Calculated properties

PBEsol run on güggenite (Cu2MgO3) finished: density of states within about 0.4 eV of the Fermi level = 0.354 states/eV per atom
PBEsol run on spinel Cr2NiO4 in Fd-3m, +1.5% (001) biaxial strain finished: density of states within about 0.4 eV of the Fermi level = 0.507 states/eV per atom, spin polarisation near the Fermi level = 97.57 %, largest spin moment on one atom = 2.645 μB, energy relative to the unstrained cell = 1.990 meV/atom, mean in-plane stress, positive in tension = 2.549 GPa [experiment: unstrained Cr2NiO4 (Fddd): ordered moment = 1.83 μB (for Ni, 2 K, neutron powder diffraction)]
r2SCAN run on niobium ruthenium aluminum carbide (Nb4RuAlC2) in P-3m1 finished: density of states within about 0.4 eV of the Fermi level = 0.475 states/eV per atom
PBEsol run on molybdenum tin selenide (MoSnSe4) in Imma finished: density of states within about 0.4 eV of the Fermi level = 0.499 states/eV per atom
PBE run on niobium molybdenum oxide (NbMoO4) in Pmn2_1 finished: density of states within about 0.4 eV of the Fermi level = 0.459 states/eV per atom
PBEsol run on tungsten germanide (W5Ge3) in I4/mcm (remark: doubtful: the average over energy may be far from the value at the Fermi level itself, and can even change the other way) finished: density of states within about 0.4 eV of the Fermi level = 0.624 states/eV per atom
r2SCAN run on C3SiV4 in P6_3/mmc finished: density of states within about 0.4 eV of the Fermi level = 0.575 states/eV per atom, shear modulus (Hill average) = 158.6 GPa, Young's modulus (Hill average) = 393.8 GPa, elastic constant C11 = 445.4 GPa, elastic constant C12 = 158.3 GPa, elastic constant C13 = 165.6 GPa
r2SCAN run on Cs2S5Si3Sr8 in Fmm2 (remark: doubtful) finished: density of states within about 0.4 eV of the Fermi level = 0.454 states/eV per atom
PBEsol run on hafnium molybdenum nitride (HfMo2N3) in P-6m2, +1.2% (0001) biaxial strain finished: density of states within about 0.4 eV of the Fermi level = 0.412 states/eV per atom, energy relative to the unstrained cell = 5.156 meV/atom, mean in-plane stress, positive in tension = 6.753 GPa
PBEsol run on molybdenum zirconium titanium silicide (MoZr2TiSi8) in Amm2, strained +3.6% in shear between [100] and [001] finished: density of states within about 0.4 eV of the Fermi level = 0.452 states/eV per atom, energy relative to the unstrained cell = 6.178 meV/atom, shear stress = 3.683 GPa
PBE run on tin zinc oxide (SnZn6O7) in Imm2 (remark: doubtful) finished: density of states within about 0.4 eV of the Fermi level = 0.044 states/eV per atom
r2SCAN run on titanium vanadium niobium oxide (TiV2NbO8) in Cmmm, (100) in-plane biaxial strain of +2.4%, no out-of-plane cell relaxation finished: density of states within about 0.4 eV of the Fermi level = 0.319 states/eV per atom, spin polarisation near the Fermi level = 99.75 %, largest spin moment on one atom = 1.177 μB, mean in-plane stress, positive in tension = 13.37 GPa
PBE run on Ti-Ta-W-Co compound TiTaW2Co12 in Amm2, -0.75% (001) biaxial strain finished: density of states within about 0.4 eV of the Fermi level = 0.920 states/eV per atom
SCAN run on tungsten titanium vanadium oxide (WTi2VO8) in C222, +1.2% strain applied along the [010] axis finished: density of states within about 0.4 eV of the Fermi level = 0.351 states/eV per atom, spin polarisation near the Fermi level = 60.09 %, largest spin moment on one atom = 1.970 μB
r²SCAN+D3(BJ) run on Nb2Se7TeW2 in Pm, (001) in-plane biaxial strain of +3%, no out-of-plane cell relaxation finished: density of states within about 0.4 eV of the Fermi level = 0.417 states/eV per atom, energy relative to the unstrained cell = 23.26 meV/atom, mean in-plane stress, positive in tension = 5.506 GPa
r2SCAN run on niobium tungsten titanium oxide (NbWTi2O8) in Cm, (001) in-plane biaxial strain of +1%, no out-of-plane cell relaxation finished: density of states within about 0.4 eV of the Fermi level = 0.158 states/eV per atom, energy relative to the unstrained cell = 3.625 meV/atom, mean in-plane stress, positive in tension = 4.561 GPa